Calculated properties

We ran r²SCAN on monoclinic Al<sub>3</sub>GaPSb<sub>3</sub> (Cm, no. 8) and found that its volume is 26.9 Å³ per atom. When monoclinic La<sub>2</sub>SbSe (C2/m, no. 12) is calculated with r2SCAN+SOC, the volume is 31.8 Å³ per atom. We ran LDA on trigonal Ni<sub>2</sub>In<sub>3</sub> intermetallic (P-3m1, no. 164) (+0.8% strain applied along the [11-20] axis) and found that its volume is 16.9 Å³ per atom. Measurements on unstrained Ni2In3 (P-3m1) find a volume of 17.65 Å³/atom (diffraction). When orthorhombic zirconium vanadium boride (Zr<sub>2</sub>VB<sub>4</sub>) (Immm, no. 71) (under biaxial strain of +1.2% in the (001) plane) is calculated with r2SCAN+rVV10, the volume is 11.1 Å³ per atom. When tetragonal palladium germanide (Pd<sub>2</sub>Ge) (I4/mmm, no. 139) is calculated with vdW-DF-cx, the volume is 16.6 Å³ per atom. We ran LDA on cubic rhodium bismuth selenide (RhBiSe) (P2<sub>1</sub>3, no. 198) (pressure: 10 GPa) and found that its volume is 18.9 Å³ per atom. When Ti2Al (I4/mmm) is calculated with BEEF-vdW, the volume is 16.7 Å³ per atom. When 2H-tungsten diselenide is calculated with GFN1-xTB (tight binding), the volume is 18.9 Å³ per atom. In experiments on WSe2 (P63/mmc), the volume is 20.26 Å³/atom (diffraction). When Ag2ZnPbTe4 (I-4) is calculated with SevenNet-l3i5 (machine-learned potential), the volume is 34.3 Å³ per atom. We ran r2SCAN+SOC on trigonal Br<sub>6</sub>CdRbSb (P312, no. 149) and found that its volume is 38.3 Å³ per atom. We ran HSE12 on monoclinic HgIn<sub>2</sub>Se<sub>3</sub>Te (Cm, no. 8) and found that its volume is 31.1 Å³ per atom. We ran PBEsol on tetragonal Cu<sub>2</sub>MgS<sub>4</sub>Sb (I-42m, no. 121) and found that its volume is 20.8 Å³ per atom.